Computed values

- YMn2Sn2 in I4/mmm: PET-OMat-S (machine-learned potential) (remark: not the ground state; without LO-TO splitting) highest zone-center phonon 228 cm-1
- Li2CaOSe in P4/mmm: MS-PBEl electron effective mass 0.42 m_e
- B3 BeS: LDA calculated smallest direct gap 5.454 eV
- K2CrO2 in P-3m1: HSE06 formation energy -1.13 eV/atom
- YSF in P-6m2: r2SCAN mean electronic relative permittivity 5.269, long-wavelength refractive index (mean over directions) 2.295, birefringence (extraordinary less ordinary index) 0.025
- Sn2Pb5Si in P3m1: PET-OMat-S (machine-learned potential) shear modulus (Hill average) 8.16 GPa, Young's modulus (Hill average) 22.49 GPa, elastic constant C11 38.86 GPa, elastic constant C12 25.87 GPa, elastic constant C13 25.01 GPa, elastic constant C33 46.49 GPa
- Ba2SrSi6 in R-3: PET-OMAD-S (machine-learned potential) formation energy -0.41 eV/atom
- Ga2Al4N5P in P3m1, +2.25% equibiaxial strain in (11-20), other strain components zero: PET-OMat-S (machine-learned potential) energy relative to the unstrained cell 13.82 meV/atom, mean in-plane stress, positive in tension 7.624 GPa
- BaCa in P63/mmc: PBEsol resistivity times mean free path, ρλ (in the basal plane) 31.04 10⁻¹⁶ Ω m², resistivity times mean free path, ρλ (along c) 24.79 10⁻¹⁶ Ω m²
- CdMgSSe in Cm: r2SCAN (remark: doubtful) hole mass (harmonic mean over directions) 0.642 m_e
- Zr3Nb2TiN6 in P3m1: r2SCAN (remark: doubtful) resistivity from phonons at 300 K (in the basal plane) 91.79 μΩ cm, resistivity from phonons at 300 K (along c) 85.45 μΩ cm, electron-phonon coupling constant λ 0.254, electrons' mean free path at 300 K 6.772 nm
- KLiZnTe2 in I-4m2: PBE0 calculated band gap 3.03 eV
- Y5SbAs4 in Immm: PBEsol elastic Debye temperature 330.7 K
- Li2BeSiTe4 in I-4: HISS calculated band gap 2.51 eV
- Ge2STe in Cm, +1.5% equibiaxial strain in (100), other strain components zero: HSE06 calculated band gap 1.10 eV
- Al3BSbAs3 in Amm2: r2SCAN density 4.159 g/cm³, mean distance to the nearest neighbour 2.305 Å, lattice constant a 3.937 Å, lattice constant b 7.895 Å, lattice constant c 11.26 Å, mean distance from Sb to its nearest neighbour 2.367 Å
- CsHgBrICl in P21/m: PBEsol+D3 calculated band gap 2.10 eV
- Ga4AlPAs4 in R3m: MACE-MPA-0 (machine-learned potential) lowest optical phonon at the zone centre (negative if imaginary) 44.76 cm⁻¹
- Rh2CuZn3 in Cmmm, at the lattice parameters of Rh2AgZn3: revTPSS density of states within about 0.2 eV of the Fermi level 0.190 states/eV per atom
- Hg2SnSiAs4 in I-4, under biaxial strain of +1% in the (001) plane: r²SCAN+rVV10 energy relative to the unstrained cell 1.189 meV/atom, mean in-plane stress, positive in tension 0.725 GPa
- VWIrAu in Pmmm: PET-OMat-S (machine-learned potential) volume 15.1 Å³/atom
- wurtzite BeO in P63mc, +1% biaxial strain in the (10-10) plane: WC energy relative to the unstrained cell 1.794 meV/atom, mean in-plane stress, positive in tension 4.729 GPa
- LaCu2InO4 in P-3m1, +1.5% biaxial strain in the (0001) plane: HSE06 lattice constant a 3.650 Å, lattice constant c 11.32 Å, density 5.653 g/cm³, mean distance to the nearest neighbour 1.947 Å, shortest distance from Cu to its first shell of neighbours 1.812 Å, longest distance from Cu to its first shell of neighbours 1.822 Å
- full-Heusler MnCo2Ge: LDA density of states within about 0.2 eV of the Fermi level 0.346 states/eV per atom, mean Fermi velocity 4.738 10⁵ m/s, spin polarisation near the Fermi level 84.72 %, largest spin moment on one atom 2.878 μB [observed: ordered moment 3.25 μB (for Mn, XMCD)]
- Cs2Al2P2S in C2/m: B1WC calculated band gap 2.67 eV
- Bi4Te4I3Cl in Cm: rVV10 formation energy -0.56 eV/atom
- BaLu3 in P4/mmm, at the lattice parameters of BaLa3: r2SCAN calculated band gap 0.00 eV
- InGeSb in P63mc: PET-MAD-S 1.6 (machine-learned potential) (remark: without LO-TO splitting) highest zone-center phonon 175 cm-1
- Cu2GaSbSe4 in I-42m: PET-OMat-S (machine-learned potential) volume 24.9 Å³/atom
- AgYAl in P63/mmc: HSE06 volume 21.8 Å³/atom
- Rb2MgCl4 in I4/mmm: PBEsol static dielectric constant 7.8
- BaCu2S2 in I41/amd, under biaxial strain of -2% in the (001) plane: r2SCAN strain normal to the (001) plane 1.262 %